Q: What does PBEsol give for wurtzite AlN (space group P63mc) (at 2 GPa)?
A: The Hill-averaged shear modulus GH is 120.4 GPa, the aggregate Young's modulus Y (VRH) is 303.1 GPa, the elastic stiffness constant C11 is 388.8 GPa, the elastic stiffness constant C12 is 144.1 GPa and the elastic stiffness constant C13 is 114.3 GPa.
When AlN (P63mc) at ambient pressure is measured, the shear modulus is 131 GPa, the C11 is 410 GPa, the C12 is 140 GPa and the C13 is 98.9 GPa (single crystal, ultrasonic pulse-echo). When AlN (hexagonal, P63mc) at ambient pressure is measured, the Young's modulus is 330 GPa.

Task: estimate the r²SCAN result for BN (space group F-43m) (+2.4% uniaxial strain along [001]).
Answer: computed energy gap 4.7 eV
In experiments on unstrained BN (cubic, F-43m), the band gap is 6.2 eV (indirect).

Q: What does r²SCAN+D3(BJ) give for rhombohedral bismuth?
A: The volume is 35 Å³/atom.
In the lab, it shows a volume of 35.07 Å³/atom (78 K, diffraction).

Q: What does PBEsol give for Ga3Pt2 (space group P-3m1, trigonal) (on the lattice of Pt2Cu3)?
A: The product of resistivity and electron mean free path along the c direction is 21.61 10⁻¹⁶ Ω m².

Task: estimate the r²SCAN result for AlB2-type ZrB2 (space group P6/mmm).
Answer: product of resistivity and electron mean free path along the c direction 25.43 10⁻¹⁶ Ω m²

Q: What does PET-OMAD-S (machine-learned potential) give for ordered PbTe0.75Se0.25 (space group Pm-3m, cubic)?
A: The ΔEf is -0.4 eV/atom.

Q: What does LDA (VWN) give for hcp Cd (space group P63/mmc)?
A: The basal-plane ρλ is 12.34 10⁻¹⁶ Ω m² and the product of resistivity and electron mean free path along the c direction is 10.89 10⁻¹⁶ Ω m².

Q: What does PBEsol give for SiTaTi (space group P3m1, trigonal)?
A: The lowest zone-center optical phonon frequency (negative if imaginary) is 56.91 1/cm.